DFT results

Formula & Symmetry & Case & Method & Remark & Highest optical phonon frequency at Γ [cm^-1] & experiment \\
\hline
Pb2SnTiO6 & R3m & - & SevenNet-l3i5 (machine-learned potential) & without LO-TO splitting & 737 & - \\
GaAl$_3$B$_2$N$_6$ & P1, No. 1 & - & PET-MAD-S 1.6+D3(BJ) (machine-learned potential) & without LO-TO splitting & 921 & - \\
Co$_2$ZnGe & Fm$\bar{3}$m, No. 225 & - & SevenNet-0 (machine-learned potential) & without LO-TO splitting & 207 & - \\
Zn$_3$PAs & P$\bar{6}$m2, No. 187 & - & SevenNet-l3i5 (machine-learned potential) & without LO-TO splitting & 321 & - \\
3C-SiC & F-43m & -1.2% uniaxial strain along [001] & MACE-MPA-0 (machine-learned potential) & without LO-TO splitting & 748 & unstrained SiC (3C (zinc blende), F-43m): highest zone-centre phonon 797.5 cm⁻¹ (292 K, FTIR reflectance) \\
Ni$_3$CoHf$_2$Si$_4$ & C222, No. 21 & - & PET-OMat-S (machine-learned potential) & without LO-TO splitting & 510 & - \\
2H-zinc monosulfide & - & - & DFT-PBE & without LO-TO splitting & 321 & ZnS (F-43m): highest zone-centre phonon 278 cm⁻¹ (at 16 K, by Raman scattering) \\
Co$_8$Ta$_3$Ti & P3m1, No. 156 & - & EAM (force field) & without LO-TO splitting & 407 & - \\
antifluorite diberyllium carbide & - & - & DFT-PBEsol & without LO-TO splitting & 705 & - \\
CuInSe & Cmme, No. 67 & - & SevenNet-l3i5 (machine-learned potential) & without LO-TO splitting & 305 & - \\
wurtzite aluminium nitride & - & using the GaN cell parameters & PET-OMat-S+D3(BJ) (machine-learned potential) & without LO-TO splitting & 644 & AlN (F-43m): highest zone-centre phonon 646 cm⁻¹ (film, infrared spectroscopic ellipsometry) \\
AlIn$_5$P$_4$As$_2$ & Cm, No. 8 & - & PET-OMAD-S (machine-learned potential) & without LO-TO splitting & 392 & - \\
In5P3As2 & R3m & - & DFT-PBE & without LO-TO splitting & 310 & - \\
magnesium metasilicate & C2/m, No. 12 & - & rigid-ion Morse (force field) & without LO-TO splitting & 983 & MgSiO3 (R-3): highest zone-centre phonon 802 cm⁻¹ (powder, 293 K, Raman spectroscopy) \\
WCo3 & Pm-3m & - & EAM (force field) & without LO-TO splitting & 291 & - \\
1T-tantalum(IV) selenide & P$\bar{3}$m1, No. 164 & under biaxial strain of -3% in the (0001) plane, other dimensions fixed & PBE+D3(BJ) & without LO-TO splitting & 280 & - \\